Computed values

trigonal AgLuTe2 (P-3m1) by B1WC -> calculated band gap 1.41 eV
PbAt2, 2D sheet, bilayer, 180° twist, At on top of At by r2SCAN+rVV10+SOC -> binding energy of the two layers 0.132 J/m²
LiMgPdSn-type GaCoFeMn, 1:1 superlattice by PET-OMat-S (machine-learned potential) -> volume 11.5 Å³ per atom
hexagonal TaLuN2 (P63/mmc) by DFT-r2SCAN -> lattice constant a 3.138 Å, lattice constant c 10.91 Å, density 13.71 g/cm³, mean distance to the nearest neighbour 2.254 Å, mean distance from Lu to its 6 nearest neighbours 2.296 Å
Ti4CdAu (Pmmn), 2 + 2 superlattice by DFT-PBEsol (remark: doubtful: it relaxed to a cell whose proportions differ from the given one's by over 8%) -> calculated band gap 0.00 eV
monoclinic ordered Cd0.5Zn0.25Hg0.25S (Pc), 2:2 superlattice by DFT-r2SCAN -> density 5.357 g/cm³, mean distance to the nearest neighbour 2.439 Å, lattice constant a 7.060 Å, lattice constant b 8.176 Å, lattice constant c 7.042 Å, β of the conventional cell 109.3 °
rhombohedral Fe3TiHfAs2 (R3m), 1:1 superlattice by vdW-DF2 -> hole mass (harmonic mean over directions) 0.466 m_e
MgO (Fm-3m) by DFT-PBEsol -> volume 9.4 Å³ per atom [expt.: volume = 9.35 Å³/atom (300 K, diffraction)]
monoclinic ordered Zr0.5Ti0.5Te2 (C2/m) by DFT (LDA) (remark: doubtful: it includes the strain energy of another functional's geometry) -> energy of formation -0.77 eV per atom
Ru3As2 (P-3m1) by DFT-HSE06 -> energy of formation -0.27 eV per atom
cubic AlCoMn2 (F-43m) by DFT-r2SCAN -> lattice constant a 5.907 Å, density 6.311 g/cm³, mean distance to the nearest neighbour 2.558 Å, mean distance from Al to its 8 nearest neighbours 2.558 Å [expt.: a = 5.839 Å (polycrystal, powder XRD)]
monoclinic SrSbO2Cl (P21/m) by DFT-PBEsol -> mean electron mass 0.88 electron masses